## B2 N1 P1 in Cmm2
PET-OMAD-S+D3(BJ) (machine-learned potential) results
remark: without LO-TO splitting
highest-frequency Γ mode without LO–TO splitting: 1216 cm-1

## Sn3N4 in P31c
MACE-MPA-0 (machine-learned potential) results
remark: without LO-TO splitting
highest-frequency Γ mode without LO–TO splitting: 698 cm-1

## Bi in Im-3m
DFT (PBE) results
remark: doubtful
energy per atom referenced to the Cmce structure: 52.73 meV/atom

## WSiC2 in R3m
PET-OMat-S (machine-learned potential) results
cell volume per atom: 11.7 Å³/atom

## TaPV2O10 in Pm
HSE06 hybrid DFT results
computed Eg: 2.74 eV

## Al2 As1 P1 in R3m, under uniaxial strain of +3% in the [0001] direction, other dimensions fixed
DFT-LDA results
electron band mass: 0.33 m₀

## Br1 I1 Ni1 in R3m
rev-vdW-DF2 results
ΔEf: -0.50 eV per atom

## B2 N6 Sc3 Y1 in Cm
MACE-MPA-0 (machine-learned potential) results
ΔEf: -1.33 eV per atom

## Ge1 O8 Si2 Sn1 in Cmmm, (001) in-plane biaxial strain of -1.6%
MACE-MPA-0 (machine-learned potential) results
cell volume per atom: 9.3 Å³/atom

## Al4HfZrC5 in R3m, +1.5% uniaxial strain along [11-20]
AM05 results
DOS within ~0.4 eV of EF: 0.159 states/eV per atom

## Ge1 S1 Se1, atomically thin sheet
TPSS results
conduction band minimum below the vacuum level: 5.60 eV

## Au1 Li1 S1 in Fddd
HSE06@PBE results
computed Eg: 2.14 eV

## Ge1 Si7 Ti4 in C2, strained +3.6% in shear between [001] and [010]
rSCAN results
DOS within ~0.4 eV of EF: 0.341 states/eV per atom

## Hf2 Nb1 O8 Ti1 in P2
DFT (PBEsol) results
length of lattice vector a: 5.555 Å
length of lattice vector b: 5.558 Å
c-axis lattice parameter: 5.756 Å
density ρ: 6.657 g/cm³
nearest-neighbor distance averaged over all atoms: 1.993 Å
conventional-cell β: 118.6 °

## Mo2 S7 Se1 W2 in Pm
rev-vdW-DF2 results
electron band mass: 0.62 m₀

## KNdTe2 in R-3m
MACE-MPA-0 (machine-learned potential) results
ΔEf: -1.45 eV per atom

## cesium sodium indium chloride (Cs₂NaInCl₆) in Fm3̄m, (001) in-plane biaxial strain of +1.6%
PET-OMAD-S+D3(BJ) (machine-learned potential) results
cell volume per atom: 28.2 Å³/atom

## AlGa3B4N4As4 in P-6m2
r2SCAN+rVV10 results
remark: doubtful: the gap is so narrow that the bands may be crossed or inverted
computed Eg: 0.13 eV

## CuAu-ordered GaAlN₂, under uniaxial strain of +3% in the [001] direction, other dimensions fixed
DFT (PBE) results
nearest-neighbor distance averaged over all atoms: 1.942 Å
shortest Ga nearest-neighbour distance: 1.989 Å
maximum first-shell bond length around gallium: 1.989 Å

## In2S3 in R-3c, -1% biaxial strain in the (10-10) plane
DFT (PBE) results
cell volume per atom: 22.7 Å³/atom
expt.: unstrained In2S3 (R-3c): volume = 21.83 Å³/atom (diffraction)

## Nb1 O5 W1 in Amm2
PET-OMat-S (machine-learned potential) results
highest phonon frequency at q = 0 for the cell used in the calculation: 840.4 cm-1

## K4 Pd1 Pt1 in R3̄m
DFT (PBEsol) results
computed Eg: 0.85 eV

## Co1 Ni2 Pt1 in P2/m
DFT-LDA results
DOS within ~0.2 eV of EF: 1.417 states/eV per atom
average electron speed at the Fermi level: 2.466 10⁵ m/s
degree of spin polarisation around EF: -71.97 %
maximum local spin moment: 1.814 μ_B

## Ga2 La3 Pb3 Tl1 in P3
WC results
DOS within ~0.2 eV of EF: 0.668 states/eV per atom

## Co1 Ni1 Pt1 in I4mm
EAM (force field) results
remark: without LO-TO splitting
highest-frequency Γ mode without LO–TO splitting: 273 cm-1

## Ta2NbWAl12 in Pmmm
DFT (PBE) results
DOS within ~0.4 eV of EF: 0.239 states/eV per atom

## spinel CuRh₂S₄ in Fd3̄m
DFT (PBE) results
remark: doubtful
DOS within ~0.4 eV of EF: 0.507 states/eV per atom

## Ge1 Ni2 Si1 in P2₁/m
DFT (PBE) results
DOS within ~0.2 eV of EF: 0.292 states/eV per atom

## Ge2 O6 Ti1 in C2, (010) in-plane biaxial strain of -3%
DFT (PBE) results
length of lattice vector a: 9.374 Å
length of lattice vector b: 5.174 Å
c-axis lattice parameter: 5.699 Å
density ρ: 3.475 g/cm³
nearest-neighbor distance averaged over all atoms: 1.765 Å
shortest Ge nearest-neighbour distance: 1.751 Å

## Ga3 Pt5 in Cmmm
DFT (PBE) results
maximum first-shell bond length around platinum: 3.130 Å

## S1 Se2 Te1 Zn4 in Pm
DFT (PBE) results
computed smallest valence-to-conduction band gap at the same k-point: 0.634 eV

## tetragonal zinc fluoride
DFT (PBEsol) results
cell volume per atom: 11.6 Å³/atom
expt.: volume = 11.55 Å³/atom (diffraction)